DFT results

MoOClF (space group Immm) by r²SCAN+rVV10 => cell volume per atom 16.7 Å3/atom
Na4AgPbBi2 (space group Pm) by r²SCAN+rVV10 => cell volume per atom 28.8 Å3/atom
K4Cu3Sn20 (space group R3) by PBEsol => cell volume per atom 31.2 Å3/atom
In₃P₄H₃ (space group P6₃mc) by HSE06 => cell volume per atom 21.1 Å3/atom
MgAl₆Te₂ (space group P4̄m2) by PBEsol => cell volume per atom 22.2 Å3/atom
parkerite-type Ni₃Bi₂Se₂ by r2SCAN => cell volume per atom 19.5 Å3/atom; vs expt.: volume 19.37 Å³/atom (diffraction)
AuSb₈Te (space group R3̄m) by r2SCAN => cell volume per atom 28.4 Å3/atom
Lu₃MgN (space group Pm3̄m) by r²SCAN+rVV10 => cell volume per atom 20.9 Å3/atom
NbNi₅Ga₄ (space group P3̄m1) by r2SCAN => cell volume per atom 12.5 Å3/atom
VMoH₄ (space group P4/mmm) by r2SCAN => cell volume per atom 6.8 Å3/atom
Sc₂CI₂ (space group P3̄m1) by r²SCAN+rVV10 => cell volume per atom 23.1 Å3/atom
MgHgCl3 (space group Immm) by r²SCAN+rVV10 => cell volume per atom 25.9 Å3/atom
Zr₆RhPb₂ (space group P6̄2m) by r2SCAN => cell volume per atom 22.5 Å3/atom
Tl2SnF4 (space group Fmm2) by vdW-DF-cx => cell volume per atom 20.3 Å3/atom
Ba₂Pt₂I (space group P6₃/mmc) by r²SCAN+rVV10 => cell volume per atom 33.1 Å3/atom
MgClF (space group P4/nmm) by r2SCAN => cell volume per atom 15.5 Å3/atom
orthorhombic AgAlO₂ by r2SCAN => cell volume per atom 12.7 Å3/atom; vs expt.: volume 12.73 Å³/atom (diffraction)
Mg₂SnCl₆ (space group P3̄1m) by r²SCAN+rVV10 => cell volume per atom 24.9 Å3/atom
BaBi4GeI4 (space group P2/m) by r²SCAN+rVV10 => cell volume per atom 41.0 Å3/atom
SrMgF₄ (space group Cmc2₁) by r2SCAN => cell volume per atom 13.3 Å3/atom; vs expt.: SrMgF4 (P21): volume 13.20 Å³/atom (150 K, diffraction)
NOBrF₆ (space group P1) by r²SCAN+D4 => cell volume per atom 14.6 Å3/atom
LuCrSe3 (space group R3c) by r²SCAN+rVV10 => cell volume per atom 23.1 Å3/atom
Dy₂MgO₂Cl₄ (space group P3̄m1) by r²SCAN+rVV10 => cell volume per atom 20.3 Å3/atom
B2 ThSb by r²SCAN+rVV10 => cell volume per atom 28.7 Å3/atom; vs expt.: ThSb (Fm-3m): volume 31.52 Å³/atom (diffraction)